When anosovite-type tantalum(V) nitride (+3% strain along [001], no Poisson relaxation) is calculated with HSE12s, the calculated minimum direct band gap is 2.498 eV. We ran r2SCAN+SOC on Ti10Zn8AlGa (I4/mmm) and found that its DOS within ~0.4 eV of E_F is 0.898 states/eV per atom. We ran LDA on monoclinic Ru3Cu2Al5 (P2/m, no. 10) and found that its DOS within ~0.2 eV of E_F is 0.277 states/eV per atom. When monoclinic Cu2HgGeSeS2Te (Cm, no. 8) is calculated with r²SCAN, the compression modulus is 63 GPa. We ran PBEsol on FeNiSe4 (P21/c) and found that its DOS within ~0.4 eV of E_F is 0.657 states/eV per atom, its isotropic shear modulus μ (Hill approximation) is 72.02 GPa, its Hill Young's modulus E_H is 181.0 GPa, its largest local magnetic moment (spin contribution) is 0.030 Bohr magnetons, its Poisson's ratio ν_H in the Hill approximation is 0.256 and its v_L (polycrystal) is 5.431 km s⁻¹. We ran PBEsol on monoclinic Fe2Pt2CoNi2 (C2/m, no. 12) (lattice parameters set to Fe2Pt2PdNi2 values) and found that its mean distance to the closest neighbouring atom is 2.559 Å and its avg. NN distance at the Co site (12 neighbors) is 2.603 Å. We ran r²SCAN on cubic BaPbO3 (Pm-3m) and found that its DOS within ~0.2 eV of E_F is 0.233 states/eV per atom. When β-SnSe (Cmcm) (+1.5% biaxial strain in the (001) plane) is calculated with AK13, the calculated energy band gap is 0.71 eV. When unstrained SnSe (orthorhombic distorted rocksalt) is measured, the band gap is 0.9 eV. When hexagonal ZrPo (P63/mmc, no. 194) is calculated with PBEsol, the lowest zone-center optical phonon frequency (negative if imaginary) is 79.00 cm^-1. When MnAl12 (Im-3) (at 10 GPa) is calculated with PET-OMAD-S (machine-learned potential), the volume is 14.4 A^3/atom. When orthorhombic Cu7PtAu (Imm2, no. 44) (+2.4% (100) biaxial strain, out-of-plane dimension fixed) is calculated with r²SCAN, the DOS within ~0.2 eV of E_F is 0.319 states/eV per atom, the strain energy is 15.01 meV per atom and the average in-plane stress (tensile positive) is 7.820 GPa. We ran vdW-DF on tetragonal zirconia (P42/nmc, no. 137) (sheared by +0.75% between the [100] and [001] axes) (remark: doubtful) and found that its hole conductivity effective mass (directional harmonic mean) is 1.329 m_e. When delafossite ScCuO2 (R-3m) (+1.5% biaxial strain in the (0001) plane) is calculated with PBEsol, the volume is 12.9 A^3/atom. As measured, unstrained ScCuO2 (R-3m) has a volume of 12.75 Å³/atom (diffraction). When CoPtNiSi6 (P3m1) is calculated with SCAN, the DOS within ~0.2 eV of E_F is 0.164 states/eV per atom. When Ba2GaSe (Cmcm) is calculated with PBEsol, the formation enthalpy is -1.17 eV atom⁻¹. We ran MS-B86bl on TiPdNiGa (F-43m) and found that its volume is 13.8 A^3/atom. We ran PET-OMAD-S (machine-learned potential) on cubic Hf6SnSi (Pm-3, no. 200) (remark: without LO-TO splitting) and found that its highest phonon wavenumber at q = 0 (without LO–TO splitting) is 199 cm^-1. We ran r²SCAN on CrFe2Al (P4/mmm) and found that its volume is 11.0 A^3/atom. When MgAgAs-type TiPtGe is calculated with SCAN+rVV10, the hole conductivity effective mass (directional harmonic mean) is 0.600 m_e. When tetragonal Mg2Y3 (P4/mmm, no. 123) (pressure: 6 GPa) is calculated with revTPSS, the calculated energy band gap is 0.00 eV. We ran HSE06 on rhombohedral lithium metavanadate (R-3, no. 148) and found that its mass density is 3.630 g cm⁻³, its mean distance to the closest neighbouring atom is 1.777 Å, its cell parameter a is 4.881 Å, its c lattice constant is 14.08 Å and its avg. NN distance at the Li site (6 neighbors) is 2.132 Å. In experiments on LiVO3 (monoclinic, C2/c), the density is 3.0005 g/cm³. When hexagonal Co6BSn2 (P-62m, no. 189) is calculated with PET-OMat-S (machine-learned potential), the isotropic shear modulus μ (Hill approximation) is 40.23 GPa, the Hill Young's modulus E_H is 110.4 GPa, the C11 is 192.1 GPa, the C12 is 144.0 GPa, the C13 is 105.8 GPa and the C33 is 201.2 GPa. When orthorhombic IrMoO5 (Amm2, no. 38) (pressure: 8 GPa) is calculated with revTPSS, the DOS within ~0.2 eV of E_F is 0.241 states/eV per atom. We ran PBEsol on monoclinic TlRbLi2TeSe (Pm, no. 6) and found that its average electron effective mass is 0.46 m_e. We ran HSE06 on tetragonal RbMnSb (P4/nmm, no. 129) and found that its calculated energy band gap is 1.62 eV. We ran PBEsol on rhombohedral NaAg2InCl6 (R3, no. 146) and found that its cell parameter a is 6.733 Å, its c lattice constant is 18.02 Å, its mass density is 3.987 g cm⁻³ and its mean distance to the closest neighbouring atom is 2.566 Å. When AlAg5Zn2 (I4/mmm) is calculated with PET-OMAD-S (machine-learned potential), the lowest zone-center optical phonon frequency (negative if imaginary) is -38.55 cm^-1. We ran TM on tetragonal La3Cu (P4/mmm, no. 123) and found that its DOS within ~0.2 eV of E_F is 1.451 states/eV per atom and its Fermi velocity averaged over the Fermi surface is 3.093 10⁵ m/s. When Li2HgGeS2Se2 (Fmm2) (+2% biaxial strain in the (001) plane, other dimensions held) is calculated with PBEsol, the strain energy is 5.209 meV per atom and the average in-plane stress (tensile positive) is 1.778 GPa. We ran PBEsol on trigonal BaNiBiO6 (P312, no. 149) and found that its near-E_F spin polarization is -77.80 % and its largest local magnetic moment (spin contribution) is 0.240 Bohr magnetons. We ran PET-MAD-S 1.6 (machine-learned potential) on PtMoO4 (P-1) and found that its isotropic aggregate V_S is 3.323 km s⁻¹ and its elastic-constant Debye temperature T_D is 499.5 K. We ran HSE06@PBE on KH2PO3S (Cm) (+3% biaxial strain in the (001) plane) and found that its calculated energy band gap is 5.79 eV.